{"formula": "hexagonal TiMoN₂", "sg": "P6̄m2", "xc": "HSE06 hybrid DFT", "formation energy per atom [eV/atom]": -0.96}
{"formula": "tetragonal Ba₃AlSbO₇", "sg": "I4mm", "xc": "HSE06 hybrid DFT", "theoretical VBM–CBM gap [eV]": 2.97}
{"formula": "Pt3Ga7", "sg": "Im-3m", "xc": "anisotropic Eliashberg theory in r2SCAN", "anisotropic Eliashberg Tc (r2SCAN) [K]": 0.0}
{"formula": "monoclinic Ag₂SiS₃", "sg": "P2₁/c", "xc": "r2SCAN meta-GGA", "inverse absorption coefficient α⁻¹ at 30.4 nm from time-dependent density functional theory [nm]": 28.8, "inverse absorption coefficient α⁻¹ at 58.4 nm from time-dependent density functional theory [nm]": 14.7, "TDDFT reflectance at 30.4 nm [%]": 0.33, "TDDFT reflectance at 58.4 nm [%]": 6.6}
{"formula": "beta-arsenic telluride", "sg": "R3̄m", "xc": "HSE06 hybrid DFT", "theoretical minimum direct band gap [eV]": 0.56, "measured": "As2Te3 (C2/m): band gap 1.0 eV (298 K)"}
{"formula": "rhodochrosite (manganese carbonate)", "xc": "r2SCAN+U", "phonon mean free path at 50% cumulative lattice thermal conductivity at 300 K (BTE, r2SCAN+U) [nm]": 14.7, "r2SCAN+U BTE 4ph share of heat-carrying phonon scattering at T = 300 K [%]": 9.9}
{"formula": "tetragonal CaAg₂Ge₂", "sg": "I4/mmm", "xc": "r2SCAN meta-GGA", "ρph(300 K) along the best-conducting direction (r2SCAN, SOC-corrected where applicable) [μΩ·cm]": 8.46}
{"formula": "tetragonal NdTeF", "sg": "P4/nmm", "xc": "r2SCAN meta-GGA", "remark": "4f moments left out", "magnetic moment [Bohr magnetons per atom]": 0.00}
{"formula": "orthorhombic Sc₂Cu₅Ga₃", "sg": "Cmc2₁", "case": "(150) surface", "xc": "r2SCAN meta-GGA", "surface formation energy [J m-2]": 1.56}
{"formula": "monoclinic Sc₃Se₂S₂", "sg": "C2/m", "xc": "r2SCAN+rVV10", "bulk modulus B0 [GPa]": 65}
{"formula": "monoclinic TlV₃O₈", "sg": "P2₁/m", "case": "(001) surface", "xc": "r2SCAN meta-GGA", "surface formation energy [J m-2]": 0.14}
{"formula": "cubic HfW", "sg": "Pm3̄m", "xc": "G0W0 from r2SCAN", "G0W0 quasiparticle lifetime of electrons 2 eV above the Fermi level [fs]": 5.2, "electron λ_inel (2 eV, G₀W₀) [nm]": 3.7, "electron λ_inel (5 eV, G₀W₀) [nm]": 1.1, "quasihole lifetime at 2 eV from one-shot GW [fs]": 2.2, "G0W0 hole inelastic mean free path at 2 eV [nm]": 0.9}
{"formula": "AgAl3", "sg": "Pmmn", "xc": "r2SCAN meta-GGA", "shear modulus G [GPa]": 52, "Young modulus [GPa]": 133}
{"formula": "monoclinic Cs₂GeS₃", "sg": "C2/m", "xc": "r2SCAN+rVV10", "magnetic moment [Bohr magnetons per atom]": 0.00}
{"formula": "rhombohedral MnSn(BO₃)₂", "sg": "R3̄", "xc": "r2SCAN+U", "magnetic moment [Bohr magnetons per atom]": 0.00, "measured": "saturation moment per atom 0.502 μB (powder, in a saturating field, 1.8 K, saturation magnetization in fields up to 14 T)"}
{"formula": "Ca2Cu17", "sg": "R-3m", "xc": "r2SCAN meta-GGA", "shear modulus G [GPa]": 50, "Young modulus [GPa]": 130}